trigonal LiVMoCl<sub>6</sub> [No. 149]; r2SCAN+U; ρ 2.87 g/cm3
monoclinic AgF<sub>3</sub> [No. 15]; DFT (r2SCAN); heat of formation -1.15 eV/atom
tetragonal BaHgSiTe<sub>4</sub> [No. 82]; r2SCAN+rVV10; heat of formation -0.71 eV/atom
NaCuSiS3 [P21]; r2SCAN+rVV10; heat of formation -0.83 eV/atom
Ag2SrSnSe4 [I222]; hybrid DFT (HSE06); theoretical E<sub>g</sub> 0.72 eV
ilmenite AgSbO3 [R-3]; AFQMC on cohesion (with the RPA's size correction); AFQMC cohesive energy 3.88 eV/atom; ratio of the correlation contribution to the total cohesive energy 55 %
hexagonal Ba<sub>3</sub>CrSbO<sub>3</sub> [No. 176], double counting: following, kelvin: 600; PBEsol+DMFT at 600 K, paramagnetic; theoretical paramagnetic-phase band gap from dynamical mean-field theory 0.4 eV; maximum single-axis long-lived local moment of the paramagnetic phase from DMFT 2.8 μ_B; largest DMFT instantaneous on-site magnetic moment (z component) 2.94 μ_B
monoclinic Cs<sub>2</sub>Ag<sub>2</sub>La<sub>2</sub>BrCl<sub>9</sub> [No. 5]; DFT (r2SCAN); magnetic moment 0.00 Bohr magnetons per atom
cubic YbMgSc<sub>4</sub>O<sub>8</sub> [No. 216]; DFT (PBE); heat of formation -3.30 eV/atom
TaBO4 [I41/amd]; DFT (r2SCAN); G-modulus 171.4 GPa; E-modulus 432 GPa
tetragonal HfSiTe [No. 129]; HSE06+D3; magnetic moment 0.00 Bohr magnetons per atom
orthorhombic ordered Hg<sub>0.5</sub>Cd<sub>0.5</sub>Se [No. 19]; r2SCAN+rVV10; ρ 7.00 g/cm3; energy relative to competing phases 51 meV atom⁻¹; E<sub>coh</sub> per atom 2.31 eV/atom
rhombohedral LuInN<sub>2</sub> [No. 166]; r2SCAN, on the structure from HSEsol, of the electrons alone, at long wavelengths; n<sub>r2SCAN</sub> 2.789; Δn (r2SCAN) 0.105
monoclinic TlInCl<sub>4</sub> [No. 13]; HSEsol; magnetic moment 0.00 Bohr magnetons per atom
tetragonal ScIr<sub>4</sub>Al<sub>8</sub> [No. 139]; DFT (PBE); ρ 8.39 g/cm3; energy relative to competing phases 99 meV atom⁻¹; E<sub>coh</sub> per atom 5.41 eV/atom; total DOS at the Fermi energy 0.46 per eV per atom
MgCuAs [Cmcm]; PET-MAD, harmonic (on a structure that the potential relaxed and DFT didn't); lowest Γ-point optical phonon frequency from a machine-learned potential (negative if imaginary) 40 cm⁻¹; highest Γ-point phonon frequency without LO-TO splitting (machine-learning potential) 300 cm⁻¹; MLIP-predicted frequency of the softest cell-doubling mode (negative for an unstable mode) 21 cm⁻¹; frequency of the most unstable phonon mode with a machine-learned interatomic potential (negative, or 0 if all modes are stable) 0 cm⁻¹; phonon ω<sub>max</sub> (MLIP) 303 cm⁻¹; MLIP-predicted mean phonon wavenumber 158 cm⁻¹
orthorhombic Fe<sub>4</sub>RuRh<sub>3</sub> [No. 65]; DFT (r2SCAN); heat of formation -0.18 eV/atom
tetragonal Cs<sub>2</sub>SnI<sub>2</sub>Br<sub>4</sub> [No. 139]; HSEsol; theoretical smallest direct band-gap energy E<sub>g</sub>,dir 1.70 eV; theoretical band gap with SOC 1.50 eV; ρ 4.63 g/cm3; energy relative to competing phases 6 meV atom⁻¹; vs measured: Cs2SnI2Br4 (alloy, Fm-3m): optical gap = 1.63 eV (film, UV-vis-NIR absorption edge)
Y8Ge3I8 [P2/m]; r2SCAN+rVV10; volume per atom 33.3 Å3/atom
monoclinic CuZnBS<sub>3</sub> [No. 9]; HSEsol; theoretical E<sub>g</sub> 2.75 eV
orthorhombic BaAuTeF [No. 67]; r2SCAN+rVV10; ρ 7.73 g/cm3; E<sub>coh</sub> per atom 4.49 eV/atom
hexagonal UNiAs [No. 194]; DFT (r2SCAN); energy of the lowest non-ferromagnetic order relative to the ferromagnetic state -53 meV per magnetic atom
CsLiHg2Br6 [P1]; r2SCAN+rVV10; ρ 5.24 g/cm3; E<sub>coh</sub> per atom 2.36 eV/atom
tetragonal Cs<sub>4</sub>Si<sub>5</sub>P<sub>4</sub>S<sub>6</sub> [No. 82]; r2SCAN+rVV10; volume per atom 27.8 Å3/atom
monoclinic NiMn<sub>2</sub>Se<sub>4</sub> [No. 12]; r2SCAN+rVV10; ρ 6.15 g/cm3; E<sub>coh</sub> per atom 3.89 eV/atom; total DOS at the Fermi energy 0.314 per eV per atom
tetragonal Mg<sub>4</sub>MnO<sub>5</sub> [No. 87]; r2SCAN+U; heat of formation -2.81 eV/atom
cubic Gd<sub>3</sub>Au<sub>4</sub>Bi<sub>4</sub> [No. 215]; DFT (r2SCAN); largest atom-resolved magnetic moment 7.07 μ_B; spontaneous magnetization 0.00 T; abs(P(E<sub>F</sub>)) 0.0 %; energy of the lowest non-ferromagnetic order relative to the ferromagnetic state -10.1 meV per magnetic atom
monoclinic LiH<sub>2</sub>PO<sub>4</sub>·H<sub>2</sub>O [No. 5]; r2SCAN+D4; heat of formation -1.68 eV/atom
MnReBr6 [P-62m]; r2SCAN+U; heat of formation -0.71 eV/atom
tetragonal NaTlGa2Se4 [#97]; hybrid DFT (HSE06); theoretical smallest direct band-gap energy E<sub>g</sub>,dir 2.85 eV
6H-Ba<sub>3</sub>ZnSb<sub>2</sub>O<sub>9</sub>; r2SCANh; theoretical smallest direct band-gap energy E<sub>g</sub>,dir 4.10 eV; theoretical band gap with SOC 4.10 eV; ρ 6.70 g/cm3; energy relative to competing phases -35 meV atom⁻¹
trigonal Dy<sub>2</sub>GeI<sub>2</sub> [No. 164]; r2SCAN+rVV10; G-modulus 17 GPa; E-modulus 43 GPa